DFT results

The (100) facet of orthorhombic PtNiSi2 (space group Pmn2_1) (film 5.2 angstroms in thickness) was studied in LDA, where its density of states N(E) averaged over approximately EF ± 0.2 eV equals 0.433 states/eV per atom.
trigonal MoVS4 (space group P-3m1) was studied in PBE+D3(BJ), where its density of states N(E) averaged over approximately EF ± 0.4 eV equals 0.279 states/eV per atom, its spin polarization near EF equals -17.72 % and its largest local magnetic moment (spin contribution) equals 0.617 μB.
Within SevenNet-l3i5 (machine-learned potential), a neutral Hf vacancy (site 3 of 3) in Hf2TaNbC4 (space group C2/m) (32-atom cell, from the pure elements) is found to have an E_form of 6.32 eV.
Within r2SCAN+rVV10, hexagonal WVS4 (space group P-6m2) is found to have a density of states N(E) averaged over approximately EF ± 0.4 eV of 0.154 states/eV per atom, a spin polarization near EF of -37.05 % and a largest local magnetic moment (spin contribution) of 0.880 μB.
Within SevenNet-l3i5 (machine-learned potential), neutral V_Al (site 1 of 2) in trigonal GaAl2Sb3 (space group P3m1) (24-site supercell, all Δμ = 0 relative to the elemental phases) is found to have an E_form of 1.27 eV.
monoclinic ordered TiGe0.25Si1.75 (space group C2) was studied in PBE, where its density of states N(E) averaged over approximately EF ± 0.4 eV equals 0.369 states/eV per atom.
L10 NiFe (space group P4/mmm) was studied in PBE, where its V/N equals 11.3 Å³ per atom. Experimentally, NiFe (P4/mmm) has a volume of 11.49 Å³/atom (diffraction).
Within PBE+D3(BJ), the (110) facet of B2 AuMg (space group Pm-3m) (film 13.8 angstroms in thickness) is found to have a density of states N(E) averaged over approximately EF ± 0.2 eV of 0.290 states/eV per atom.
The (10-10) facet of wurtzite aluminium nitride (space group P6_3mc) (film 16.2 angstroms in thickness) was studied in PBE+D3, where its calculated bandgap equals 2.86 eV. As measured, bulk AlN (2H, P63mc) has a band gap of 6.2 eV (300 K).
Within r2SCAN, neutral V_Sn in cubic Ba2ZrSnO6 (space group Fm-3m) (40-site supercell, all Δμ = 0 relative to the elemental phases) is found to have an E_form of 12.01 eV.
Within r2SCAN, neutral V_Sb in cobalt triantimonide skutterudite (32-atom supercell) (remark: doubtful: the moment doesn't fit the electron count, so bands are partly filled on this k-mesh) is found to have a total magnetization of the cell of 1.5 μB and a largest local magnetic moment (spin contribution) of 0.782 μB.
Within HSE06, N substituting for O in H2NiO2 (space group P-3m1) (under +0.75% of biaxial strain in the (0001) plane, 16.7% N) is found to have a calculated ε(lowest unoccupied) − ε(highest occupied) of 0.000 eV, a total magnetization of the cell of 5 μB and a largest local magnetic moment (spin contribution) of 1.591 μB.